DFT results

* CaAl2Te4 (space group I422): DFT-LDA calculated bandgap energy 1.30 eV
* Cu2Sb-type MnAlGe (space group P4/nmm), -2% biaxial strain in the (110) plane: HSE calculated bandgap energy 0.00 eV; vs lab value: unstrained MnAlGe (P4/nmm): band gap 0 eV (metallic, no gap)
* Pd (palladium) (space group R$\bar{3}$m): optB88-vdW calculated bandgap energy 0.00 eV; vs lab value: Pd (Fm-3m): band gap 0 eV (a metal, no gap)
* beta-barium hexafluorozirconate, (001) biaxial strain, ε = -1.5%: GW (G0W0@HSE06) calculated bandgap energy 11.16 eV
* GaBP$_2$ (space group P$\bar{4}$m2), ε_[001] = +0.5%, uniaxial: WC calculated bandgap energy 0.15 eV
* ZrTaSnTe$_6$ (space group P3m1): HSE06+D3(BJ) calculated bandgap energy 0.00 eV
* gamma-TiAl (space group P4/mmm), -3% uniaxial strain along [001], other dimensions held: HSE calculated bandgap energy 0.00 eV; vs lab value: unstrained TiAl (phase not stated): band gap 0 eV (metallic, no gap)
* Zr$_3$ScAg$_4$ (space group I4mm): HSE calculated bandgap energy 0.00 eV
* RhCuTe$_4$ (space group P2/m), ε_[100] = -0.8%, uniaxial: HSE calculated bandgap energy 0.00 eV
* SrCaPt$_2$Ga (space group Imm2), (010) biaxial strain, ε = -1.5%: r²SCAN calculated bandgap energy 0.00 eV
* NbPt (space group P4/mmm): r²SCAN calculated bandgap energy 0.00 eV; vs lab value: NbPt (phase not stated): band gap 0 eV (a metal, no gap)
* Nb$_4$AsP$_3$ (space group C2), (001) biaxial strain, ε = -0.75%: optB88-vdW calculated bandgap energy 0.00 eV
* MgHfP2 (space group R-3m, #166): DFT-LDA calculated bandgap energy 0.00 eV
* GaAl$_3$PN$_2$As (space group Pm): GGA-PBEsol calculated bandgap energy 0.00 eV
* NiAs-type scandium monotelluride, ε_[1$\bar{1}$00] = +2%, uniaxial: GGA-PBEsol calculated bandgap energy 0.00 eV
* B2NP (space group R3m), +1.5% biaxial strain in the (0001) plane: HSE calculated bandgap energy 1.27 eV
* In$_2$SeS (space group Cm), ε_[010] = +1%, uniaxial: HSE06+D3(BJ) calculated bandgap energy 1.82 eV
* Mg$_2$BeSe$_3$ (space group Cc): HSE calculated bandgap energy 3.80 eV
* Ag$_3$PS$_4$ (silver tetrathiophosphate) (space group P$\bar{4}$3m), (111) plane strained biaxially by +1.5%, remaining dimensions unchanged: HSE calculated bandgap energy 1.21 eV; vs lab value: unstrained Ag3PS4 (Pmn21): optical gap 2.43 eV (at room temperature, by diffuse reflectance)
* IrCoSi$_2$ (space group Pmn2$_1$), cell parameters taken from IrPdSi$_2$: HSE calculated bandgap energy 0.00 eV
* Sc$_6$Si$_2$GeSe$_3$ (space group C2/m): SG4 calculated bandgap energy 0.00 eV
* Ti$_2$InGa (space group P4/mmm): HSEsol calculated bandgap energy 0.00 eV
* Sr$_4$GeS$_5$ (space group I4), under 2 GPa: r²SCAN calculated bandgap energy 2.63 eV
* zinc aluminate spinel (space group Fd$\bar{3}$m): HSE12s calculated bandgap energy 6.43 eV